Formula, Space group, Case, Functional, Remark, Result, experiment
CuZnAlCrSe4, "C2, #5", -, r²SCAN+rVV10, -, energy of formation -0.66 eV/atom, -
Sr2GeO4, Fddd, -, PBE, -, density 4.48 g/cm³; energy above competing phases -37 meV/atom; cohesive energy 5.28 eV/atom, -
NiAs-type NiTe, P63/mmc, -, PBEsol, -, energy of formation -0.22 eV/atom, "formation enthalpy -8.52 kcal/mol, or -0.185 eV/atom (NiAs type, 298 K)"
Hf(TeO3)2, P-3, -, PBE, -, energy of formation -1.77 eV/atom, -
potassium lithium beryllium fluoride (KLiBeF4), "P6_3, #173", -, r2SCAN, -, bulk modulus 38 GPa, -
ThFeGe, I41md, -, r2SCAN, -, largest atomic moment 2.45 μB; magnetisation 0.00 T; size of the spin polarisation at Fermi level 0.0 %; lead of parallel spins over the best other order -36 meV per magnetic atom, -
CsNiO2, I4/mcm, -, r2SCAN, -, density 5.43 g/cm³; energy above competing phases 362 meV/atom; cohesive energy 3.72 eV/atom; states at Fermi level 0.44 per eV per atom, -
cobalt aluminum chromium oxide (CoAlCr2O6), "R3, #146", -, r²SCAN+U, -, density 5.19 g/cm³; energy above competing phases 58 meV/atom, -
lithium uranium tantalum oxide (LiUTaO6), "P312, #149", -, r2SCAN, -, volume 13.4 Å³/atom, -
Li2Ni2TeO6, "Cm, #8", -, HSE06, -, volume 11.0 Å³/atom, -
intermetallic BaLaPt7, "R-3m, #166", -, r2SCAN, -, shear modulus 59 GPa; Young's modulus 158 GPa, -
AuPS4, "P4_2/mcm, #132", -, r2SCAN, -, volume 32.4 Å³/atom, AuPS4 (P-1): volume 26.50 Å³/atom (diffraction)
Sr2ErRuO6, P21/c, -, PBE, 4f moments left out, largest atomic moment 1.48 μB; magnetisation 0.00 T; lead of parallel spins over the best other order -62 meV per magnetic atom, "ordered moment 4.59 μB (for Er, at 4.2 K, by neutron diffraction)"
intermetallic ScMnAl, "Imma, #74", -, r2SCAN, -, theoretical band gap 0.00 eV, -
Re3Te4Br, "P-1, #2", -, r²SCAN+rVV10, -, density 9.01 g/cm³; cohesive energy 4.67 eV/atom, -
BaHf(BO3)2, "R-3m, #166", start: r²SCAN, GW (G0W0 from r²SCAN), -, theoretical band gap 6.94 eV, -